Computed values

Compound; Symmetry; Case; Theory; Calculated minimum direct band gap [eV]; experiment
(001)-oriented alpha-cristobalite SiO2 surface; P41212, tetragonal; 7.1-Å-thick slab; RPBE; 3.582; bulk SiO2 (P42/mnm): optical gap = 8.75 eV (single crystal, 290 K, optical absorption threshold)
(11-20)-oriented trigonal CdZnO2 surface; P3m1, trigonal; 6.8-Å-thick slab; HSE03; 2.074; -